First-principles data

Compound, Symmetry, System, Theory, Remark, Result, expt.
rhombohedral AgInSSe, No. 160, "As atom occupying a S lattice site, on 1 of 7 sublattice sites", DFT-PBEsol, doubtful, density of states within about 0.4 eV of the Fermi level 0.306 states/eV per atom, -
rhombohedral Ba2N, No. 166, "(11-20) face, 4.0 Å slab", DFT-PBE, doubtful, density of states within about 0.2 eV of the Fermi level 0.489 states/eV per atom, -
Mg4ZnO5, Immm, "N substituting for O (site 1 of 3), 1 in 25", DFT-PBEsol, -, lattice constant a 2.984 Å; lattice constant b 4.235 Å; lattice constant c 14.97 Å; mean distance from the doped site to its 6 nearest neighbours 2.112 Å; change in volume per atom 0.304 %, -
trigonal SnGe15, No. 156, "Al atom occupying a Ge lattice site (site 5 of 15), on 1 of 45 sublattice sites", DFT-r2SCAN, -, theoretical gap between filled and empty levels 0.000 eV, -
TiTaSi4, Amm2, "neutral Ti vacancy, 30-atom cell", DFT (LDA), -, density of states within about 0.4 eV of the Fermi level 0.342 states/eV per atom, -
rock-salt SnSe, No. 225, "(001) face, 14.9 Å slab", DFT-HSE06, -, ionization potential 4.0 eV, "SnSe (orthorhombic (GeS-type, Pnma)): ionisation energy 4.92 eV ((100) face, XPS secondary cut-off)"
orthorhombic Ba2GeSi, No. 38, -, DFT-PBEsol, -, lattice constant a 4.168 Å; lattice constant b 4.984 Å; lattice constant c 11.98 Å; density 5.009 g/cm³; mean distance to the nearest neighbour 2.966 Å; shortest distance between two atoms 2.548 Å, -
SiS2, -, "(110) film, around 10 angstroms thick, outermost sulfur swapped out for selenium", DFT-PBE, -, theoretical band gap 2.1 eV, -
GeSi2, P3m1, -, PBE0, -, theoretical widest gap near the Fermi level 1.802 eV; theoretical gap between filled and empty levels 1.802 eV, -
orthorhombic HfZrO4, No. 59, "(100) face, 3.6 Å slab", DFT-PBEsol, -, ionization potential 6.1 eV, -
cubic Cs2TlFeF6, No. 225, "(110) face, 6.6 Å slab", DFT-PBE, -, largest spin moment on one atom 3.850 μB, -
GaAl3PAs3, R3m, "(11-20) surface, 10.0 Å film", DFT-PBE, -, surface energy 0.7 J/m2, -